Ca4PtO6 (space group R-3c), (12-32) surface by r²SCAN → surface energy per unit area 1.3 J m⁻²
pyrochlore cadmium pyrotantalate(110) slab by r2SCAN+U → surface energy per unit area 1.3 J m⁻²
YPtSbO6(10-12) slab (space group P-31c) by r²SCAN → molecular adsorption energy of H2O with the functional used -1.61 eV
Tl2YSb4O12Cl (space group P-31c) by r2SCAN+rVV10 → atomic volume 16 Å³ per atom
PoTeO4 (space group P21/c) by HSE06 → computed band gap 3.1 eV
CsVTeO6 (space group Ima2) by HSE06 → computed band gap 3.4 eV
RbY21Co14Si14Cl14 (space group P-3) by r2SCAN+rVV10 → atomic volume 23 Å³ per atom
Cs2Na3WAs3Se (space group P21/c) by r²SCAN → E_f -0.7 eV per atom
OsSbO4 (space group C2/c) by r²SCAN → mass per unit volume 8.22 g/cm3, formation energy with respect to competing phases 28 meV atom⁻¹, cohesive energy Ec 4.92 eV per atom
cesium monoantimonide (CsSb) (space group P212121) by r2SCAN+rVV10 → mass per unit volume 4.56 g/cm3, formation energy with respect to competing phases -36 meV atom⁻¹, cohesive energy Ec 2.40 eV per atom [experiment: density 4.58 g/cm³ (X-ray)]
AlSi3C3NF(0001) slab (space group P-3m1) by r2SCAN+rVV10 → E_vac − E_CBM (semilocal DFT) 8.44 eV, semilocal IP 9.62 eV
Nb7CuB16 (space group P6/mmm), spin polarization neglected by r²SCAN → mass per unit volume 6.69 g/cm3, cohesive energy Ec 6.79 eV per atom, DOS at the Fermi level 0.289 per eV per atom
PbMn2O5 (space group P-1) by r2SCAN+U+rVV10 → E_f -1.8 eV per atom
LiCaCd(BF4)F4 (space group I-4m2) by a hybrid's calculation of manganese's light (HSE06 ΔSCF on r2SCAN+U's structure, scaled to measurement) → Mn²⁺ emission energy 2.16 eV
Fe2P-type dimanganese phosphide(11-21) slab by RPBE → DFT-RPBE adsorption energy Ead of molecularly adsorbed N2 -0.47 eV
ZrZn5(211) slab (space group F-43m) by r²SCAN → surface energy per unit area 0.9 J m⁻²
LaGaSi (space group I41md) by r2SCAN+rVV10 → E_f -0.8 eV per atom
YNi7O12(110) slab (space group Im-3) by r²SCAN → surface energy per unit area 1.8 J m⁻²
LiNi2Si (space group Fm-3m) by r²SCAN → computed band gap 0.0 eV
Sr3W2O9 (space group C2/c) by HSE06 → magnetization M 0.0 μ_B/atom
Li8Cd4InSn2SbTe16 (space group P-4) by r2SCAN+rVV10 → incompressibility 26 GPa
Hf3Zr2Nb3N8 (space group Im-3m), neutral missing nitrogen atom, μ_N at the N-rich limit by r²SCAN → energy of formation 0.3 eV
Li2ZnF4 (space group Fd-3m) by GGA-PBEsol → modulus of rigidity 24 GPa, Young's modulus E 65 GPa
CdZn3Ga4Sb4Te4 (space group Cm) by r2SCAN+rVV10 → E_f -0.3 eV per atom
Sr2La2O5 (space group Cmce) by HSE06 → E_f -3.1 eV per atom
KVTe2 (space group C2/m) by r2SCAN+rVV10 → E_f -0.8 eV per atom
Ta3Re4Al (space group I4/mmm) by GGA-PBEsol → incompressibility 281 GPa
Cs3Mo2O8 (space group C2/m) by r2SCAN+U → atomic volume 21 Å³ per atom
ordered Mg0.8Cd0.2O (space group I4/m) by r²SCAN → atomic volume 10 Å³ per atom
Li4Sr2CaSi2N6 (space group C2/m) by PBEsol ΔSCF, scaled to measurement → estimated E_abs (Ce³⁺, lowest 4f→5d) 1.72 eV
Cs3Li2CuSeS2 (space group P21/m) by rev-vdW-DF2 → magnetization M 0.0 μ_B/atom
Fe9GaGe2 (space group I4/mmm) by r²SCAN → atomic volume 12 Å³ per atom